DFT results

ordered IrGe0.5Si0.5 (P21), -0.75% equibiaxial strain in (001) by PBE+rVV10L (remark: doubtful) -> DOS within ~0.2 eV of EF 0.118 states/eV per atom
stannite-type GaZn2CuS4, -0.75% uniaxial deformation along [001] by PBEsol -> cell volume per atom 18.7 Å3/atom [observed: unstrained GaZn2CuS4 (I-42m): volume = 19.03 Å³/atom (299 K, diffraction)]
ordered Sc0.5Al0.25In0.25N (Fmmm) by PBE (remark: doubtful: it includes the strain energy of another functional's geometry) -> formation energy from the elements -1.05 eV atom⁻¹
Al5W (P6322) by LAK -> formation energy from the elements -0.18 eV atom⁻¹
ordered Ga0.75In0.25N (Amm2) by PBEsol -> harmonic average of the effective mass of holes over crystal directions 0.267 m₀
LiNbO3-type lithium metatantalate, +0.75% uniaxial deformation along [11-20] by r²SCAN -> theoretical minimum direct band gap 4.353 eV [observed: unstrained LiTaO3 (R3c): smallest direct gap = 4.9 eV (298 K)]
Zn3Cu3OS5 (P3m1), 2 GPa by LDA -> cell volume per atom 15.6 Å3/atom
WTiO5 (I4mm) by PET-MAD-S 1.6 (machine-learned potential) (remark: without LO-TO splitting) -> top zone-centre optical mode 1023 cm^-1
ordered Sn0.5Ge0.25Si0.25 (P-4m2), 6 GPa by GFN1-xTB (tight binding) -> lowest optical-branch frequency at the BZ center (negative for an imaginary mode) -52.41 cm^-1
spinel cadmium thiochromite by PBE -> a 10.31 Å, volumetric mass density 4.177 g/cm³, avg. NN distance rNN 2.437 Å, shortest Cd–neighbor distance in the first coordination shell 2.519 Å, maximum first-shell bond length around cadmium 2.519 Å [observed: a = 10.21 Å (spinel), density = 4.23 g/cm³ (spinel)]
MoZrN2 (P-6m2) by PBEsol -> cell volume per atom 10.9 Å3/atom
Pt3CoHf2Si4 (P-4m2), +3% equibiaxial strain in (001) by PBE -> DOS within ~0.2 eV of EF 0.548 states/eV per atom, spin polarization ratio near the Fermi energy -4.69 %, largest single-site spin moment (m_max) 0.899 Bohr magnetons, E_strain 11.81 meV per atom, average in-plane stress (tensile positive) 4.157 GPa